Simulation summary

When Ni$_{3}$Fe$_{3}$Cu$_{2}$ intermetallic [No. 65] is calculated with HSE12s (remark: doubtful: the cell isn't fully relaxed), the electronic density of states near the Fermi level (within about 0.2 eV) is 0.363 states/eV per atom, the spin polarization near the Fermi level is -43.06 % and the highest spin magnetic moment among all atomic sites is 3.523 Bohr magnetons.

When the tantalum niobium vanadium nitride TaNb$_{2}$VN$_{4}$ [No. 25] is calculated with r²SCAN, the E$_{form}$ is -1.34 eV atom⁻¹.

When Sn$_{3}$GeSi$_{8}$ [No. 8] is calculated with PET-OMat-S (machine-learned potential) (remark: without LO-TO splitting), the highest Γ-point phonon frequency is 441 cm^-1.

When SrMg2As2O8 [R-3] is calculated with GGA-PBEsol, the volume is 12.2 Å³ per atom.

We ran r2SCAN+rVV10 on ordered MnClBr$_{0.5}$I$_{0.5}$ [No. 160] (+1% [0001] uniaxial strain) and found that its volume is 26.4 Å³ per atom.

When the hafnium niobium oxide Hf$_{3}$NbO$_{8}$ [No. 65] is calculated with r²SCAN, the a-axis lattice constant is 7.140 Å, the unit-cell parameter b is 10.06 Å, the c is 3.563 Å, the volumetric mass density is 9.813 g/cm^3, the avg. NN distance r$_{NN}$ is 2.174 Å and the shortest center-to-vertex distance in the Nb coordination polyhedron is 2.166 Å.

When Y$_{4}$Sb$_{3}$Bi [No. 69] is calculated with GGA-PBEsol, the electronic density of states near the Fermi level (within about 0.4 eV) is 0.153 states/eV per atom.

We ran PET-OMat-S (machine-learned potential) on the titanium niobium carbide TiNb$_{5}$C$_{3}$ [No. 146] and found that its volume is 14.1 Å³ per atom.

We ran r2SCAN+rVV10 on C5H6N2O5 [P-1] (-2.4% biaxial strain in the (001) plane) and found that its volume is 8.5 Å³ per atom. When unstrained C5H6N2O5 (P-1) is measured, the volume is 9.51 Å³/atom (298 K, diffraction).

We ran HSE on MnFe2Ni [P4/mmm] (+1.6% biaxial strain in the (001) plane, other dimensions held) and found that its computed band gap is 0.00 eV.

When neptunium disilicide [No. 15] (ε$_{biax}$ = +1.5% in the (001) plane) is calculated with GGA-PBEsol (remark: doubtful: the result may have an error that comes from the set-up or the analysis), the highest spin magnetic moment among all atomic sites is 3.369 Bohr magnetons.

When MgNbRuAl intermetallic [No. 216] is calculated with r²SCAN, the computed band gap is 0.51 eV.

We ran SevenNet-l3i5 (machine-learned potential) on the scandium tin phosphide Sc$_{3}$SnP$_{2}$ [No. 194] and found that its C44 is 43.49 GPa, its Poisson's ratio (Voigt–Reuss–Hill average) is 0.336, its longitudinal sound speed in the polycrystalline material is 5.323 km/s, its transverse elastic wave velocity in the polycrystal is 2.646 km/s and its Debye characteristic temperature from elastic data is 321.8 K.

When the vanadium molybdenum zirconium nitride VMo$_{5}$ZrN$_{7}$ [No. 160] is calculated with MACE-MPA-0 (machine-learned potential), the lowest Γ-point phonon frequency excluding acoustic modes (imaginary reported as negative) is -34.99 cm^-1.

We ran PET-OMat-S (machine-learned potential) on Fe$_{3}$Co$_{2}$Ni$_{7}$ intermetallic [No. 5] (ε$_{biax}$ = +1% in the (001) plane) and found that its strain energy E$_{s}$ is 2.686 meV/atom and its mean in-plane stress σ$_{∥}$ (positive = tensile) is 3.835 GPa.

When Fe4TiSi3 [P4/mmm] (-2% biaxial strain in the (001) plane) is calculated with r²SCAN, the strain along the (001) plane normal is 1.257 %.

When the potassium copper cobalt hydride K$_{2}$CuCoH$_{6}$ [No. 164] is calculated with HSE, the computed E$_{g}$^dir is 2.741 eV, the Hill-averaged shear modulus G$_{H}$ is 15.22 GPa, the Hill Young's modulus E$_{H}$ is 38.54 GPa, the C11 is 45.83 GPa, the C12 is 13.95 GPa and the C13 is 0.58 GPa.

We ran v2-sregTM on Fe$_{2}$PtPdNi$_{2}$ intermetallic [No. 123] and found that its electronic density of states near the Fermi level (within about 0.2 eV) is 0.991 states/eV per atom, its spin polarization near the Fermi level is -63.65 % and its highest spin magnetic moment among all atomic sites is 2.907 Bohr magnetons.

When the cesium palladium oxide Cs$_{2}$PdO$_{2}$ [No. 71] is calculated with r²SCAN, the bulk modulus is 57 GPa.

When copper germanium telluride [No. 44] is calculated with GAM, the electronic density of states near the Fermi level (within about 0.2 eV) is 0.161 states/eV per atom.

We ran SOGGA11 on Co$_{3}$Pt$_{5}$ intermetallic [No. 65] (ferromagnetic) and found that its computed band gap is 0.00 eV.

We ran GGA-PBEsol on SnPTe$_{3}$ [No. 2] and found that its E$_{form}$ is 0.00 eV atom⁻¹.

When MnFe$_{2}$PtNi$_{2}$ intermetallic [No. 10] is calculated with PET-OMat-S (machine-learned potential), the lowest Γ-point phonon frequency excluding acoustic modes (imaginary reported as negative) is 78.32 cm^-1.

We ran HSE on the rubidium calcium magnesium antimonide Rb$_{2}$CaMgSb$_{2}$ [No. 107] and found that its computed band gap is 1.85 eV.

We ran mBJ on K2NiF4-type barium orthostannate (under 3 GPa pressure) and found that its electron band mass is 0.47 m_0.

We ran GGA-PBEsol on AgCu$_{4}$ intermetallic [No. 84] and found that its electronic density of states near the Fermi level (within about 0.4 eV) is 0.286 states/eV per atom.

When FeRhNi$_{2}$ intermetallic [No. 123] is calculated with WC (remark: doubtful: it includes the strain energy of another functional's geometry), the E$_{form}$ is -0.05 eV atom⁻¹.

We ran GGA-PBEsol on CaRh3Si2 [P6/mmm] and found that its E$_{form}$ is -0.93 eV atom⁻¹.

When the calcium iron oxide CaFe$_{3}$O$_{4}$ [No. 221] (ferromagnetic alignment) is calculated with GGA-PBEsol, the volume is 10.5 Å³ per atom.

We ran GGA-PBEsol on HgInPb intermetallic [No. 12] and found that its volume is 27.2 Å³ per atom.

When Mg$_{6}$RhPt$_{5}$ intermetallic [No. 65] (-1.5% [010] uniaxial strain) is calculated with GGA-PBEsol, the electronic density of states near the Fermi level (within about 0.4 eV) is 0.273 states/eV per atom, the strain energy E$_{s}$ is 0.726 meV/atom and the axial stress under uniaxial loading (tensile positive) is -0.970 GPa.

We ran PET-OMat-S (machine-learned potential) on ReMoPAs$_{3}$ [No. 8] and found that its volume is 16.4 Å³ per atom.